Compound & Symmetry & Case & Theory & Remark & Result & measured \\
\hline
Rb2PbS2 & Ibam & - & DFT (PBEsol) & - & mean electron effective mass 1.12 m_e & - \\
Ta4MoSi3C8 & No. 156 & - & DFT (PBEsol) & - & density of states within about 0.4 eV of the Fermi level 0.424 states/eV per atom & - \\
C6H4N2O & P21/c & at 1 GPa & HSE06+D3 & - & volume 9.8 Å³/atom & C6H4N2O (P21/c) at ambient pressure: volume 10.66 Å³/atom (295 K, diffraction) \\
Hf4CuAu3Ge8 (hafnium copper gold germanide) & No. 121 & - & PET-OMat-S (machine-learned potential) & - & volume 17.7 Å³/atom & - \\
MnPt5 intermetallic & No. 38 & - & DFT (PBEsol) & - & volume 14.8 Å³/atom & - \\
In2GaPBi2 & No. 119 & +1.2% shear strain between [001] and [110] & r2SCAN meta-GGA & - & mean distance to the nearest neighbour 2.678 Å; shortest distance from In to its first shell of neighbours 2.626 Å; longest distance from In to its first shell of neighbours 2.879 Å & - \\
tantalum arsenide (TaAs) & No. 109 & +1% uniaxial strain along [100] & HSE06 hybrid DFT & - & energy relative to the unstrained cell 1.191 meV/atom; uniaxial stress, positive in tension 2.154 GPa & - \\
SrPtAl intermetallic & No. 198 & - & PET-OMat-S (machine-learned potential) & without LO-TO splitting & highest zone-center phonon frequency 318 cm-1 & - \\
Fe2IrAl3 intermetallic & No. 123 & - & LAK & doubtful: it includes the strain energy of another functional's geometry & formation energy -0.32 eV/atom & - \\
TiInBr6 (titanium indium bromide) & No. 148 & - & r2SCAN meta-GGA & - & density of states within about 0.2 eV of the Fermi level 0.345 states/eV per atom; shear modulus (Hill average) 17.67 GPa; Young's modulus (Hill average) 42.74 GPa; elastic constant C11 42.83 GPa; elastic constant C12 8.01 GPa; elastic constant C13 17.24 GPa & - \\
Ba3Fe2PbO9 (barium iron lead oxide) & No. 164 & - & HSE06 hybrid DFT & not the ground state; doubtful: it includes the strain energy of another functional's geometry & formation energy -1.86 eV/atom & - \\
InAl2Sb3 (indium aluminum antimonide) & No. 44 & - & DFT-LDA & - & shear modulus (Hill average) 28.79 GPa; Young's modulus (Hill average) 73.14 GPa; Poisson's ratio (Hill average) 0.270; Vickers hardness (empirical estimate) 4.348 GPa; longitudinal speed of sound in a polycrystal 4.308 km/s & - \\
lapieite (CuNiSbS3) & - & +0.5% biaxial strain in the (001) plane & DFT (PBEsol) & doubtful: the gap is so narrow that the bands may be inverted & mean electron effective mass 0.40 m_e & - \\
Fe3Pt2Pd intermetallic & No. 123 & spins up-up-down & HSE06 hybrid DFT & - & net magnetic moment 0.60 μB/atom & - \\
BaZrGeO5 & No. 15 & - & rigid-ion Morse (force field) & without LO-TO splitting & highest zone-center phonon frequency 932 cm-1 & - \\
Ta4Au & Fmmm & - & DFT (PBEsol) & - & volume 17.5 Å³/atom & - \\